r2SCAN+D4 run on Cd2MgS3 [P63mc] finished: volume = 24.2 Å³/atom
DFT-PBEsol run on KAlSi [P-6m2, hexagonal] (remark: doubtful: two programs disagree under PBEsol) finished: directionally averaged lattice thermal conductivity κ_L at 300 K = 6.994 W m⁻¹ K⁻¹, phonon thermal conductivity perpendicular to the c-axis at 300 K = 9.359 W m⁻¹ K⁻¹, lattice thermal conductivity κ_L along c at 300 K = 2.265 W m⁻¹ K⁻¹, directionally averaged lattice thermal conductivity at 300 K without isotope scattering = 7.101 W m⁻¹ K⁻¹
MACE-MPA-0 (machine-learned potential) run on K2TeBr3Cl3 [Cm, monoclinic] (remark: without LO-TO splitting) finished: ω_max(Γ) = 244 cm-1
DFT-PBEsol run on Zn6S3Te2Se [C2, monoclinic] finished: volume = 22.4 Å³/atom
SevenNet-0 (machine-learned potential) run on V2CSn MAX phase finished: formation energy = -0.41 eV/atom
DFT (LDA) run on β-trisilicon tetranitride finished: mean electronic dielectric constant ε_∞ = 4.262, polarization-averaged long-wavelength refractive index = 2.064, refractive index difference n_e − n_o = 0.020 [experiment: electronic permittivity = 4, refractive index = 2.05 (β, at 589 nm, in the basal plane)]
EAM (force field) run on Mo2PtCo [Pmm2, orthorhombic] finished: bulk modulus B = 147 GPa
HLE16 run on Bi4Se3O4 [Amm2, orthorhombic], (010) in-plane biaxial strain of -1.2% finished: theoretical E_gap = 1.18 eV
DFT-PBEsol run on Na4H2O2BrCl [Pm, monoclinic], uniaxial [010] strain of -3%, laterally clamped finished: lowest Γ-point phonon frequency excluding acoustic modes (imaginary reported as negative) = 64.70 cm-1
DFT-PBEsol run on CdZnSnO4 [Imma, orthorhombic] finished: elastic Debye temperature θ_D = 404.4 K
SevenNet-0 (machine-learned potential) run on In2Al3As3Bi2 [Imm2, orthorhombic], lattice parameters set to In2Al3As3Sb2 values finished: lowest Γ-point phonon frequency excluding acoustic modes (imaginary reported as negative) = 24.57 cm-1
DFT-PBEsol run on BaCdAu2Zn [F222, orthorhombic] finished: theoretical E_gap = 0.00 eV